compound & space group & case & experimental value & theory & result \\
\hline
SnSrBaTe3 & #12 & - & - & DFT-PBEsol & mean electron effective mass 0.24 electron masses \\
AlHf4C2Te & #187 & - & - & DFT-r2SCAN & volume 17 Å³ per atom \\
AlLaGe & #191 & using the LaGaGe cell parameters & - & BLYP & density of states within about 0.2 eV of the Fermi level 0.316 states/eV per atom \\
PNO & #24 & uniaxial strain ∥ [100]: +1.6%, transverse dimensions constant & - & DFT-r2SCAN & calculated smallest direct gap 6.281 eV \\
OsFeC8O8 & #12 & - & - & rVV10 & hole mass (harmonic mean over directions) 2.369 m_e; highest zone-centre vibration of the computed cell 2093 cm⁻¹; energy of mixing from OsC4O4 and FeC4O4 in the Ibam structure 0.303 meV/atom \\
HfRb2Cl2I4 & #12 & - & - & DFT-r2SCAN & lattice constant a 13.04 Å; lattice constant b 8.189 Å; lattice constant c 6.591 Å; density 4.434 g/cm³; mean distance to the nearest neighbour 2.858 Å; β of the conventional cell 98.98 ° \\
Na2ScInBr6 & R3 & - & - & DFT (LDA) & formation energy -1.7 eV per atom \\
Ga2Se3 & I41md & - & Ga2Se3 (Cc): volume = 24.56 Å³/atom (diffraction) & DFT-PBEsol & volume 28 Å³ per atom \\